Calculated properties

Compound & Space group & Case & Theory & Remark & Result & experiment \\
\hline
K4P2Zn & #166 & strained +3% in shear between [0001] and [1-100] & GGA-PBE & - & computed bandgap 0.95 eV & - \\
cubic NaO3Ta & - & - & WC & - & computed bandgap 2.34 eV & NaO3Ta (orthorhombic perovskite, Pnma): band gap 4.0 eV \\
beta-GaN & - & - & r²SCAN & - & computed min. direct gap 1.934 eV & band gap 3.24 eV (zincblende, 300 K, direct) \\
GePd6Si2 & #174 & under uniaxial strain of -1% in the [0001] direction & GGA-PBE & doubtful: the k-mesh, or the interpolation on it, may be too coarse & DOS within ~0.2 eV of EF 0.220 states/eV per atom & - \\
CoFeSiZn & #216 & P = 9 GPa & BLYP & - & density of states at the Fermi level 1.312 states/eV per atom; mean Fermi speed 2.147 10⁵ m/s; spin polarization near EF -68.25 %; maximum local spin moment 2.353 μB & - \\
C2MnO6 & #14 & biaxially strained by +2.4% in the (001) plane & PBE+D3(BJ) & - & volume 14.4 A^3/atom & unstrained C2MnO6 (C2/c): volume 14.68 Å³/atom (diffraction) \\
wurtzite InN & P63mc & at 0.5 GPa & SevenNet-l3i5 (machine-learned potential) & - & volume 16.0 A^3/atom & InN (P63mc) at ambient pressure: volume 15.39 Å³/atom (diffraction) \\
ordered In0.75Ga0.25H3 & #166 & - & SevenNet-0 (machine-learned potential) & without LO-TO splitting & highest optical phonon frequency at Γ 1369 cm^-1 & - \\